formula  symmetry  case  theory  remark  volume [Å³ per atom]  measured
Nb3AlN2  P63/mmc  -3% biaxial strain in the (0001) plane  r2SCAN+SOC  -  13  -
GaBP$_2$  No. 39  -  rev-vdW-DF2  -  20  -
CoSr$_2$AsO$_6$  No. 87  -  PET-OMat-S (machine-learned potential)  not the ground state  12  -
CaCoNiGe2  I-4m2  -  PET-OMat-S (machine-learned potential)  -  17  -
B1 terbium monotelluride  -  -  MACE-MPA-0 (machine-learned potential)  -  29  volume 28.89 Å³/atom (diffraction)
Zn$_4$Cd$_2$S$_2$TeSe$_3$  No. 8  -1% uniaxial strain along [001]  DFT-HSE06  -  25  -
SiSn  No. 82  +1.6% biaxial strain in the (001) plane  SevenNet-l3i5 (machine-learned potential)  -  28  -
TiCu2Al  P4/mmm  -  DFT-r2SCAN  -  14  TiCu2Al (Fm-3m): volume 13.66 Å³/atom (diffraction)
fcc molybdenum  -  -  CHGNet 0.3.0 (machine-learned potential)  -  16  Mo (Im-3m): volume 15.57 Å³/atom (diffraction)
LuTlTe$_2$  No. 194  -  DFT-r2SCAN  -  34  -
AgWSr$_2$O$_6$  No. 12  -  PET-MAD-S 1.6 (machine-learned potential)  -  14  -
C4H5N3O5  P-1  -2.4% biaxial strain in the (001) plane  HSE06+D3(BJ)  -  10  unstrained C4H5N3O5 (P-1): volume 9.84 Å³/atom (170 K, diffraction)